Simulation summary

[optB86b-vdW] tetragonal Ir5Sn2 (P4/mmm, tetragonal): cell volume per atom = 17.2 Å³/atom
[rev-vdW-DF2] hexagonal WNb3Se8 (P-6m2, hexagonal): formation energy = -0.78 eV per atom
[HSE06] orthorhombic Li2CdGeSe2Te2 (Fmm2, orthorhombic) (remark: doubtful: it includes the strain energy of another functional's geometry): formation energy = -0.73 eV per atom
[PBEsol] AuCu3-type UTl3: lattice parameter a = 4.654 Å, calculated density = 14.02 g/cm³, average nearest-neighbor distance = 3.291 Å [experiment: a = 4.675 Å (diffraction)]
[PBEsol] rhombohedral Ga5N2PAs2 (R3m, rhombohedral): formation energy = -0.16 eV per atom
[HSE06] rhombohedral SrCu3 (R-3m, rhombohedral): calculated bandgap = 0.00 eV
[DD-r2SCANH] rhombohedral Li7TaO6 (R3, rhombohedral), +0.5% isotropic strain within the (10-10) plane: calculated bandgap = 7.57 eV
[r2SCAN] Pt5Li (P4/mmm): calculated density = 18.47 g/cm³, average nearest-neighbor distance = 2.711 Å, lattice parameter a = 2.752 Å, cell length c = 11.66 Å, average distance from the Li site to its 12 nearest neighbors = 2.697 Å
[r2SCAN] BaLaS2H (P4/nmm): formation energy = -1.89 eV per atom
[rVV10] TaPt3S3Se5 (P3m1): calculated density = 8.105 g/cm³, average nearest-neighbor distance = 2.526 Å, lattice parameter a = 3.673 Å, cell length c = 22.04 Å, average distance from the Ta site to its 6 nearest neighbors = 2.659 Å
[HSE06] tetragonal Li2MnSiSe4 (I-42m, tetragonal): lattice parameter a = 5.661 Å, cell length c = 11.62 Å, calculated density = 3.680 g/cm³, average nearest-neighbor distance = 2.379 Å, minimum first-shell distance around Mn = 2.589 Å, first-shell Mn bond distance (max.) = 2.589 Å
[LDA (VWN)] A15 Mo3Pt (Pm-3n, cubic): calculated bandgap = 0.00 eV [experiment: band gap = 0 eV (A15, a metal, no gap)]